{"formula": "Cu4Hg2SiGeS4Se4", "sg": "P1", "case": "at 4 GPa", "xc": "DFT-PBEsol", "remark": "doubtful: the gap is so narrow that the bands may be crossed or inverted", "calculated band gap [eV]": 0.12}
{"formula": "AuO8P3", "sg": "No. 12", "xc": "TPSS", "calculated band gap [eV]": 3.14}
{"formula": "Si5Ge3C2", "sg": "Cm", "case": "at 3 GPa", "xc": "DFT-PBEsol", "calculated band gap [eV]": 0.00}
{"formula": "Pt3ReSi4Y2", "sg": "No. 115", "case": "+4.5% biaxial strain in the (001) plane, other dimensions held", "xc": "DFT (LDA)", "calculated band gap [eV]": 0.00}
{"formula": "HfTe8VZr2", "sg": "No. 10", "xc": "optB88-vdW", "calculated band gap [eV]": 0.00}
{"formula": "B2MgNi2", "sg": "No. 139", "xc": "HSE12s", "calculated band gap [eV]": 0.00}
{"formula": "MoPdTaTi", "sg": "No. 99", "xc": "DFT-HSE06", "calculated band gap [eV]": 0.00}
{"formula": "Sr3Cr2N8", "sg": "R-3m", "xc": "HLE17", "calculated band gap [eV]": 0.00}
{"formula": "BaCdTiSe4", "sg": "P21/m", "case": "+1% biaxial strain in the (100) plane", "xc": "DFT-HSE06", "calculated band gap [eV]": 2.30}
{"formula": "CSi11Sn2", "sg": "No. 44", "xc": "DFT-HSE06", "calculated band gap [eV]": 0.00}
{"formula": "BGaN2", "sg": "No. 39", "xc": "DFT-HSE06", "calculated band gap [eV]": 3.92}
{"formula": "CGe3PbSi3", "sg": "No. 156", "xc": "SCAN+rVV10", "calculated band gap [eV]": 0.00}
{"formula": "Kr", "sg": "P63/mmc", "xc": "HSE06+D3", "calculated band gap [eV]": 8.65, "expt.": "Kr (Fm-3m): band gap 11.6 eV (exciton series limit in absorption and reflection)"}
{"formula": "Cd4SSe2Te", "sg": "No. 123", "case": "at 3 GPa", "xc": "DFT-r2SCAN", "calculated band gap [eV]": 0.00}
{"formula": "ZnGa2Se4", "sg": "Fd-3m", "case": "-1.5% uniaxial strain along [110]", "xc": "N12", "calculated band gap [eV]": 0.40, "expt.": "unstrained ZnGa2Se4 (phase not stated): band gap 2.2 eV (298 K, approximate)"}
{"formula": "TaPdHg2", "sg": "P4/mmm", "xc": "DFT-HSE06", "calculated band gap [eV]": 0.00}